formula  space group  case  functional  remark  result  experimental value
O6Si2Zr  C222  -  PBEsol  -  CBM effective mass 0.69 m₀  -
AuCl4Ga  C2/m  under an applied pressure of 2 GPa  GW (G0W0@PBEsol)  -  theoretical E_g 3.8 eV  -
Ge2HfO8Zr  C2/m  using the HfZrTi2O8 cell parameters  HSEsol  -  theoretical E_g 2.8 eV  -
Na2NbO6Ta  P4/mmm  -  PBE  doubtful  direction-averaged hole mass m_h (harmonic mean) 1.649 m₀  -
CdSe2Zn  R3m  -  PET-MAD-S 1.6 (machine-learned potential)  -  minimum optical phonon frequency ω_min at the Γ point (imaginary modes negative) 42.70 cm⁻¹  -
GeO6SiSn  P2  -  LDA  doubtful  direction-averaged hole mass m_h (harmonic mean) 2.562 m₀  -
Ge2Sc2Te5  P-3m1  under an applied pressure of 2 GPa  PBEsol0  -  theoretical direct gap E_g,dir 1.540 eV  -
In3SbTe6  R3m  -  r2SCAN+rVV10  -  theoretical E_g 0.0 eV  -
chalcopyrite-type zinc germanium phosphide  -  uniaxial [001] strain of +1.5%  r2SCAN+D3(BJ)  -  CBM effective mass 0.35 m₀  -
GeSi4Sn  Cm  -  r2SCAN  -  formation energy per atom 0.2 eV per atom  -
C2In2Mn3Re3  P4mm  -  LDA  not the ground state; doubtful: it includes the strain energy of another functional's geometry  formation energy per atom 0.3 eV per atom  -
CuMgO2  P-6m2  -  PBEsol  -  formation energy per atom -1.7 eV per atom  -
MnO6Sr2Ti  P4/mmm  under an applied pressure of 8 GPa  PBE  not the ground state; doubtful  DOS within ~0.2 eV of E_F 0.087 states/eV per atom; spin polarization near E_F 88.26 %  -
LiPd  P-6m2  -  SevenNet-l3i5 (machine-learned potential)  -  formation energy per atom -0.4 eV per atom  -
TaPtS4  P2/m  -  r2SCAN+D3(BJ)  -  volume 20 A^3/atom  -
tetragonal zirconia  -  -  PBE  without LO-TO splitting  ω_max(Γ) 619 cm⁻¹  highest zone-centre phonon = 648 cm⁻¹ (tetragonal, powder, Raman spectroscopy)